Simulation summary

HSE06 hybrid DFT predicts that a Fe-for-Sc substitution (site 2 of 2) in Sc2PbZrO6 (R3) (1 in 8) has a calculated largest gap near EF of 2.884 eV, a calculated E_gap (HOMO-LUMO) of 2.884 eV, a total spin moment per cell of 5 μ_B and a max. atomic spin moment ms of 4.210 μ_B.
DFT (PBEsol) gives Y3Ag8 (C2/m) an elastic Debye temperature θD of 204.1 K.
r2SCAN meta-GGA predicts that neutral antisite Ti on the Bi sublattice in Ti4CuBi2 (C2/c) (28-atom cell) has a DOS near EF (about ±0.4 eV) of 1.161 states/eV per atom.
DFT (PBEsol) gives a (100)-oriented surface of Y4NbN5 (I4) (11.2 Å film) a specific surface energy of 1.72 J m⁻².
r2SCAN meta-GGA gives ZrIrCoZn (F-43m) (remark: doubtful: a missing or small moment may come from starting with too little spin, or none) an a of 6.173 angstrom.
r²SCAN+SOC gives a (100)-oriented surface of K2HgGeSe4 (I-42m) (15.9 Å film) (remark: doubtful: it includes the strain energy of another functional's geometry) a specific surface energy of 0.23 J m⁻².
PET-MAD-S 1.6 (machine-learned potential) predicts that an Au-for-Pt substitution (site 2 of 2) in MgScPt4Si2 (Amm2) (1 in 12) has a substitution energy of 1.03 eV.
DFT (PBEsol) predicts that a Bi-for-In substitution (site 2 of 2) in InSb-IV (Cmcm) (1 in 12) has a substitution energy of 0.28 eV.
HSE06 hybrid DFT predicts that a Fe-for-Ag substitution (6-fold site) in Ag4TeO4S (P213) (1 in 16) has a total spin moment per cell of 3 μ_B and a max. atomic spin moment ms of 3.512 μ_B.
PET-OMAD-S (machine-learned potential) gives BaSiGe (Amm2) a mean atomic volume of 26.1 Å³ per atom.
r2SCAN meta-GGA predicts that Ba3SrSb4O14 (Amm2) (remark: doubtful: the cell and its end members may not have kept one structure) has a ΔH_mix relative to Sr2Sb2O7 (Cmcm) and Ba2Sb2O7 (Cmcm) of 4.569 meV per atom.
PET-OMat-S (machine-learned potential) predicts that Ga substituting for Zn in AuCu2Zn (Pmm2) (1 in 8) has a substitution energy of 0.05 eV.
r2SCAN meta-GGA predicts that a Mo-for-Cu substitution in B2 PdCu (Pm-3m) (1 in 16) (remark: doubtful) has a DOS near EF (about ±0.4 eV) of 0.479 states/eV per atom.
When PbSe0.5Te0.5 (alloy, Fm-3m) is measured, the band gap is 0.3 eV (300 K, optical gap). SOGGA gives Pb2SeTe (R3m) a calculated energy band gap of 0.40 eV.
DFT (PBEsol) predicts that a (100)-oriented surface of Ta8V (I4/mmm) (9.7 Å film) has a DOS near EF (about ±0.2 eV) of 0.870 states/eV per atom.
DFT-LDA predicts that a (10-10)-oriented surface of Cu4Zn3Al2 (P-3m1) (10.8 Å film) (remark: doubtful: it includes the strain energy of another functional's geometry) has a specific surface energy of 1.46 J m⁻².